Calculated properties

tetragonal Co2Mo4NbTi5 (I4/mmm, No. 139) | SevenNet-0 (machine-learned potential) | V/N: 15 Å3/atom
tetragonal Fe4Mn (I4/mmm, No. 139) | OFR2 | V/N: 11 Å3/atom
tetragonal Sn5GaMg4 (P4/mmm, No. 123) | PET-MAD-S 1.6 (machine-learned potential) | V/N: 23 Å3/atom
monoclinic Pb2Be2PAs3 (C2, No. 5) | r²SCAN | V/N: 23 Å3/atom
orthorhombic AlSc2P3 (C222, No. 21) | r²SCAN | V/N: 24 Å3/atom
palmierite-type Nb2Ba3O8 (R-3m, No. 166) | TM | V/N: 17 Å3/atom; vs lab value: volume = 17.29 Å³/atom (diffraction)
tetragonal MoTi5Si2 (P-4m2, No. 115) | PET-MAD-S 1.6 (machine-learned potential) | V/N: 15 Å3/atom
NbPt3Al2 (P4/mmm) | r²SCAN | V/N: 15 Å3/atom
monoclinic Ga2SeTe2 (Cc, No. 9) | r²SCAN | V/N: 30 Å3/atom
NiB (I41/amd) | r2SCAN+rVV10 | V/N: 8 Å3/atom; vs lab value: NiB (Cmcm): volume = 8.02 Å³/atom (diffraction)
FeCo4Ni8 (C2/m) | GGA-PBEsol | V/N: 10 Å3/atom
BaAuO2 (R-3m) | SevenNet-l3i5 (machine-learned potential) | V/N: 24 Å3/atom
Hf3TiZr8N4 (C2/m) | SevenNet-l3i5 (machine-learned potential) | V/N: 18 Å3/atom
monoclinic Zn3CdGe2Pb2As8 (C2, No. 5) | GGA-PBEsol | V/N: 25 Å3/atom
tetragonal Al2PbS4 (P4/nbm, No. 125) | GGA-PBEsol | V/N: 22 Å3/atom
orthorhombic Ga4Al2Co5 (Imm2, No. 44) | MACE-MPA-0 (machine-learned potential) | V/N: 13 Å3/atom
orthorhombic Al5PtWNb (Pmm2, No. 25) | PET-OMat-S (machine-learned potential) | V/N: 16 Å3/atom
CsTaP2O8 (C2/m) | HSE | V/N: 17 Å3/atom
tetragonal CuPd2Sc3 (P4/mmm, No. 123) | SevenNet-l3i5 (machine-learned potential) | V/N: 18 Å3/atom
tetragonal TiZrMg2 (P4mm, No. 99) | PET-OMAD-S (machine-learned potential) | V/N: 21 Å3/atom
monoclinic VCsCl6 (C2/m, No. 12) | r²SCAN | V/N: 31 Å3/atom
Ru3Ge (P63/mmc) | LAK | V/N: 14 Å3/atom
2H-barium nickel trioxide | r2SCAN+rVV10 | V/N: 13 Å3/atom; vs lab value: volume = 13.20 Å³/atom (diffraction)
monoclinic Al3Pt2 (C2/m, No. 12) | HSE | V/N: 16 Å3/atom
cubic Co2LiSi (Fm-3m, No. 225) | PET-OMat-S (machine-learned potential) | V/N: 10 Å3/atom
monoclinic NbMgCaN3 (C2, No. 5) | TPSS | V/N: 14 Å3/atom
orthorhombic NbHf3VC5 (Imm2, No. 44) | r²SCAN | V/N: 12 Å3/atom
tetragonal Ga2SbBi (I-42d, No. 122) | MACE-MPA-0 (machine-learned potential) | V/N: 31 Å3/atom
triclinic Li2RbCsSiO4 (P-1, No. 2) | GGA-PBEsol | V/N: 15 Å3/atom
tetragonal Al2CoRu2 (I4/mmm, No. 139) | GGA-PBEsol | V/N: 13 Å3/atom
TaNbMnRu3 (I4/mmm) | r²SCAN | V/N: 15 Å3/atom
In3GaTeSe3 (Pm) | MACE-MPA-0+D3(BJ) (machine-learned potential) | V/N: 30 Å3/atom